AgI (space group F-43m) | r2SCAN+rVV10 | ρ_calc: 5.63 g/cm^3 | energy above the convex hull of competing phases: 22 meV per atom | crystal binding energy relative to isolated atoms: 2.56 eV atom⁻¹ [expt.: density 5.68 g/cm³ (γ, 298 K); AgI (phase not stated): cohesive energy 453.23 kJ/mol (enthalpy of atomisation at 298.15 K)]
(001) CaPaSb2 surface (space group I41/amd) | r²SCAN | E_vac − E_F: 3.91 eV
ThNiGe (space group P63/mmc) | r²SCAN | N(E_F): 0.42 per eV per atom
AgMgPS4 (space group Pna21) | r2SCAN+rVV10 | ρ_calc: 3.23 g/cm^3 | energy above the convex hull of competing phases: 36 meV per atom | crystal binding energy relative to isolated atoms: 3.63 eV atom⁻¹
TaMo2Sn (space group P4/nmm), non-spin-polarized | r²SCAN | ρ_calc: 11.58 g/cm^3 | crystal binding energy relative to isolated atoms: 5.57 eV atom⁻¹ | N(E_F): 0.678 per eV per atom
YCoGa (space group Pnma) | r²SCAN | bulk modulus: 80 GPa
(0001) Bi2Sc3Hf4N6 surface (space group P-3m1) | r²SCAN | surface energy γ: 0.07 J/m^2
Ga3Sb17 (space group Cm) | r2SCAN+rVV10 | calculated bandgap: 0.00 eV
Na2Ca6Mn8H3Si15BO45 (space group P1) | r2SCAN+U | bulk modulus: 87 GPa
Ti5Au4 (space group C2/m) | r²SCAN | ρ_calc: 11.15 g/cm^3 | energy above the convex hull of competing phases: 52 meV per atom | crystal binding energy relative to isolated atoms: 4.53 eV atom⁻¹ | N(E_F): 0.67 per eV per atom
Ta30N49 (space group Cm) | r²SCAN | calculated bandgap: 0.00 eV
(001) double perovskite Sr2YTaO6 surface | band alignment (HSE06, as a correction to r2SCAN) (remark: from the mean of two faces 1.4 eV apart; about 1.6 eV less on a face of like energy) | HSE06 conduction band offset relative to GaN: 2.76 eV
Gd2YO3ClF2 (space group P-3m1), metal: Li | r2SCAN+rVV10 | onset voltage of reduction relative to lithium: 0.24 V | Li capacity of the first reduction step: 77 mAh/g
(001) Zr2Ni6Rh surface (space group C2/m) | r²SCAN | surface energy γ: 2.34 J/m^2
NaNiSn (space group Pnma) | OFR2 | ΔH_f: -0.14 eV atom⁻¹
La2O2Te (space group Amm2) | r²SCAN | volume per atom: 24.1 Å³/atom [expt.: La2O2Te (I4/mmm): volume 22.13 Å³/atom (diffraction)]
HfTiRh2 (space group I4/mmm) | the RPA on formation and cohesion (on r2SCAN's orbitals) | RPA cohesive energy: 6.35 eV atom⁻¹
ScZr2Ni2 (space group R-3), (0001) surface, no spin | r²SCAN | E_vac − E_F: 3.65 eV
TaW4C5 (space group P63/mmc) | r²SCAN | ρ_calc: 15.25 g/cm^3 | crystal binding energy relative to isolated atoms: 7.97 eV atom⁻¹ | N(E_F): 0.208 per eV per atom
WPtAg (space group I4mm) | r²SCAN | bulk modulus: 200 GPa
weberite-type Na2Te2O7 | r²SCAN | ρ_calc: 5.01 g/cm^3 | energy above the convex hull of competing phases: -51 meV per atom | crystal binding energy relative to isolated atoms: 3.80 eV atom⁻¹
(102) BiCu2BS4 surface (space group I-4) | r²SCAN | surface energy γ: 0.11 J/m^2
tau-Ni23B6 | r²SCAN | ΔH_f: -0.17 eV atom⁻¹
Ba13Au14Bi14 (space group P-3), compare: mixture | RPBE | V_RPBE: 36.21 Å³/atom | RPBE formation energy: -0.764 eV atom⁻¹
KBeSb (space group P63/mmc) | the study of doping limits (r2SCAN, against HSE06's band edges) | p-type Fermi-level pinning energy above the valence-band maximum: -0.54 eV | E_CBM − E_pin for n-type doping: -0.27 eV
Hf2O(AsO4)2 (space group Cmce) | HSE06 | calculated direct gap E_g^dir: 6.12 eV | calculated band gap with SOC: 6.11 eV
ZrNb2WMoO13 (space group Pm) | r²SCAN | ρ_calc: 4.98 g/cm^3 | crystal binding energy relative to isolated atoms: 6.48 eV atom⁻¹
Y2HfO5 (space group P-1) | r²SCAN (remark: without LO-TO splitting) | highest optical phonon frequency at Γ: 704 1/cm
GaGeO2(AsO4) (space group C2) | r2SCAN+rVV10 | m*_DOS,e: 0.45 m₀ | m*_DOS,h: 16.79 m₀ | closest approach in energy of the next band to the lowest conduction band in the vicinity of the CBM: 1.85 eV | minimum directional electron effective mass: 0.39 m₀ | electron effective mass in the heaviest direction: 0.53 m₀ | energy of the lowest opposite-spin conduction state above the conduction band minimum: 0.00 eV
Ni2GaSi3 (space group C2221), interstitial He | r²SCAN (remark: in a cell of 24 atoms) | binding energy of a single interstitial He atom: -2.70 eV | effective volume of one added helium atom: 5.8 Å3
CsY18Au38 (space group P4/mmm) | r²SCAN | volume per atom: 21.7 Å³/atom
BaSi5BO2N7 (space group P1) | r²SCAN | shear elastic modulus: 115 GPa | Young's modulus: 285 GPa